DFT results

Formula  Space group  System  Theory  Theoretical E_gap [eV]  expt.
MoSSe  P63mc  +2.4% biaxial strain in the (0001) plane  rev-vdW-DF2  0.63  MoSSe (P3m1): optical gap = 1.78 eV (film, 1 layer, 0 K, photoluminescence of the neutral exciton)
zinc-blende CdSe  F-43m  -  GW (G₀W₀@PBE)  1.27  band gap = 1.67 eV (zincblende)
rhombohedral Mg2AsI  R3m  +3% biaxial strain in the (0001) plane  HSE06@PBE  1.42  -
NaCl  Fm-3m  on the lattice of NaBr  PBE0  6.58  unstrained NaCl (Fm-3m): band gap = 9.1 eV
monoclinic GePb2O6  C2  -  PBE  0.30  -
WMoS2Se2  P3m1  -  LDA  0.29  WMoS2Se2 (alloy, P63/mmc): optical gap = 1.74 eV (nanostructure, UV-Vis absorbance)
hexagonal LiInO2  P-6m2  at 4 GPa, started as P-6m2  WC  0.48  LiInO2 (tetragonal, I41/amd) at ambient pressure: band gap = 4.0 eV (powder, UV-vis diffuse reflectance)
HfGeSi2O8  I-4m2  +1% biaxial strain in the (110) plane  PBE  1.35  -